Within r²SCAN+rVV10, hexagonal niobium triiodide (P63/mcm) is found to have a volume of 36.4 Å³/atom.
orthorhombic TaReCo2B2 (Pmn21) (nonmagnetic calculation) was studied in DFT-r2SCAN, where its density equals 13.75 g/cm³, its cohesive energy equals 6.69 eV/atom and its states at Fermi level equals 0.288 per eV per atom.
Within DFT-r2SCAN, cubic Mn2ZnAs4 (Fd-3m) is found to have a volume of 19.6 Å³/atom.
CdGeO3 (R32) was studied in DFT-r2SCAN, where its density equals 3.34 g/cm³ and its cohesive energy equals 4.12 eV/atom. Experimentally, CdGeO3 (diopside type, C2/c) has a density of 5.7 g/cm³ (direct density measurement).
Within r²SCAN+rVV10, hexagonal thallium monotelluride (P63/mmc) is found to have a formation energy of -0.21 eV/atom. As measured, TlTe (I4/mcm) has a formation enthalpy of -45 kJ/mol (at 298 K, by electromotive force measurements).
tetragonal NpZrCN (P4/nmm) was studied in DFT-r2SCAN, where its density equals 10.41 g/cm³, its energy above competing phases equals 14 meV/atom, its cohesive energy equals 6.88 eV/atom and its states at Fermi level equals 0.56 per eV per atom.
Within DFT-PBE, Na3CuGe4 (Pmmn) is found to have a formation energy of -0.13 eV/atom.
Within DFT-r2SCAN, trigonal La2Tc3O9 (P-3m1) is found to have a largest atomic moment of 1.48 μB, a magnetisation of 0.00 T and a lead of parallel spins over the best other order of -373 meV per magnetic atom.
rhombohedral Li4BrCl3 (R-3) was studied in DFT-PBE, where its volume equals 20.8 Å³/atom.
hexagonal copper(II) oxide (P6422) was studied in DFT-r2SCAN, where its magnetic moment equals 0.00 μB/atom.
Within DFT-r2SCAN, LiMnZnSb2 (I212121) is found to have a magnetic moment of 0.80 μB/atom.
orthorhombic aluminum antimonide (Cmcm) was studied in DFT-PBE, where its computed band gap equals 0.00 eV. In the lab, AlSb (F-43m) shows a band gap of 1.63 eV (300 K).
Within r²SCAN+rVV10, monoclinic Cs2Zn3Si2Se8 (C2) is found to have a magnetic moment of 0.00 μB/atom.
Within r²SCAN+U, orthorhombic Li4CoO4 (Cmcm) is found to have a density of 2.89 g/cm³.
Within PBE0, YbBrF (P4/nmm) is found to have a formation energy of -3.08 eV/atom.
Within DFT-r2SCAN, Li2Mn2OS2 (I4/mmm) is found to have a volume of 15.1 Å³/atom.
Within DFT-r2SCAN, Li2MnSiS4 (I-4) is found to have a largest atomic moment of 4.19 μB, a magnetisation of 0.00 T and a lead of parallel spins over the best other order of -6 meV per magnetic atom.
Within HSEsol, CaLu2Se4 (C2/m) is found to have a formation energy of -2.13 eV/atom.
CsCl-type RuGa was studied in DFT-r2SCAN, where its volume equals 13.5 Å³/atom. Experiment gives it a volume of 13.64 Å³/atom (diffraction).
Within BEEF-vdW, rhombohedral TiVC2 (R-3m) (compare: mixture) is found to have a formation energy in BEEF-vdW of -0.620 eV per atom, a spread of the formation energy over BEEF-vdW's ensemble of 0.185 eV per atom, a spread of the energy above the mixture of its competing phases of 17 meV per atom and a share of the ensemble in which it lies below the mixture of its competing phases of 5 %.
Within a learned potential, on a structure that the potential relaxed and DFT didn't, monoclinic Li2MnSn3O8 (P21/c) is found to have a volume by a learned potential, on a structure that it relaxed and DFT didn't of 12.13 Å³ per atom, a formation energy by a learned potential, on a structure that it relaxed and DFT didn't of -2.014 eV per atom and an energy above rivals by a learned potential, on a structure that it relaxed and DFT didn't of 76 meV per atom.
orthorhombic gadolinium oxyfluoride (Cmcm) was studied in DFT-r2SCAN, where its density equals 6.54 g/cm³, its energy above competing phases equals 137 meV/atom and its cohesive energy equals 6.55 eV/atom. Experiment gives GdOF (phase not stated) a density of 7.67 g/cm³.
V(OH)2 (P-3m1) was studied in DFT-r2SCAN, where its density equals 3.42 g/cm³, its energy above competing phases equals 134 meV/atom and its cohesive energy equals 4.53 eV/atom.
PdCu6Zn (P4/mmm) was studied in DFT-r2SCAN, where its shear modulus equals 57 GPa and its Young's modulus equals 153 GPa.